Computed values

Ag2CuSbS4 in I-4, tetragonal by PET-OMAD-S (machine-learned potential) (remark: without LO-TO splitting) -> highest zone-center phonon frequency 318 cm⁻¹
Mg4Hg2Te3S3 in P1, triclinic by PET-OMAD-S (machine-learned potential) -> shear modulus (Hill average) 13.33 GPa, Young's modulus (Hill average) 36.34 GPa, highest zone-centre vibration of the computed cell 348.7 cm⁻¹, energy of mixing from Mg2HgTe3 and Mg2HgS3 in the Cc structure 42.93 meV/atom, Poisson's ratio (Hill average) 0.363, longitudinal speed of sound in a polycrystal 3.589 km/s
CuScTe2 (copper scandium telluride) in I-42d, tetragonal by r2SCAN+SOC -> volume 30.4 Å³ per atom
NaCa2CsCl6 in R3 by BLYP -> mean electron effective mass 0.43 electron masses
Ti3SeS5 in R3, rhombohedral by optPBE-vdW -> volume 20.5 Å³ per atom
Br in P2_1/c, monoclinic by r2SCAN+D3(BJ) -> volume 32.0 Å³ per atom [measured: Br (Cmce): volume 32.57 Å³/atom (123 K, diffraction)]
CrSe2 in R-3m by DFT (LDA) -> density of states within about 0.2 eV of the Fermi level 0.780 states/eV per atom, mean Fermi velocity 2.534 10⁵ m/s, spin polarisation near the Fermi level 79.75 %, largest spin moment on one atom 2.327 μB
CrMoCo8 in P4/m by DFT (r2SCAN) (remark: doubtful) -> formation energy 0.12 eV per atom